First-principles data

- BrCrSe (P3m1, trigonal), neutral missing Se atom (VSe), 27-atom cell: rVV10 calculated widest gap near the Fermi level 0.474 eV, calculated gap between filled and empty levels 0.000 eV
- triclinic BiNbO<sub>4</sub>: BEEF-vdW calculated widest gap near the Fermi level 2.840 eV, calculated gap between filled and empty levels 2.840 eV [experiment: optical gap 3.36 eV (at an unstated temperature, by diffuse reflectance, on a polycrystal)]